Simulation summary

[r2SCAN+rVV10] Tl2Mo2O7 in Cmce: cell volume per atom = 17.4 A^3/atom
[r2SCAN+rVV10] rhombohedral LiGeBO4 in R-3: cell volume per atom = 9.8 A^3/atom; vs observed: LiGeBO4 (Fmm2): volume = 9.97 Å³/atom (diffraction)
[r2SCAN] monoclinic Ca4LaO10B3 in Cm: cell volume per atom = 12.9 A^3/atom; vs observed: volume = 13.01 Å³/atom (diffraction)
[r2SCAN] half-Heusler FeTaSb in F-43m: cell volume per atom = 17.2 A^3/atom
[r2SCAN+rVV10] triclinic CuI7 in P1: cell volume per atom = 37.1 A^3/atom
[r2SCAN+rVV10] rhombohedral NbHSe2 in R3m: cell volume per atom = 17.0 A^3/atom
[rev-vdW-DF2] hexagonal NbSnS2 in P63/mmc: cell volume per atom = 21.0 A^3/atom; vs observed: volume = 20.78 Å³/atom (diffraction)
[vdW-DF-cx] hexagonal Nb2Sb3S4Cl in P-6m2: cell volume per atom = 21.5 A^3/atom
[r2SCAN+rVV10] orthorhombic NbOF3 in Cmcm: cell volume per atom = 12.8 A^3/atom
[r2SCAN] tetragonal MnBaGe in P4/nmm: cell volume per atom = 26.9 A^3/atom; vs observed: volume = 26.93 Å³/atom (diffraction)
[r2SCAN] cubic PbZr2Li in Fm-3m: cell volume per atom = 21.4 A^3/atom
[r2SCAN+rVV10] monoclinic HgNa2S2 in P21/c: cell volume per atom = 22.9 A^3/atom
[r2SCAN] CaBAsO5 in P31: cell volume per atom = 11.5 A^3/atom
[r2SCAN+rVV10] orthorhombic WO2F in Imma: cell volume per atom = 14.3 A^3/atom
[r2SCAN] orthorhombic RuY3 in Pnma: cell volume per atom = 26.9 A^3/atom
[r2SCAN+rVV10] rhombohedral ordered SnBr1.5Cl1.5 in R3: cell volume per atom = 29.3 A^3/atom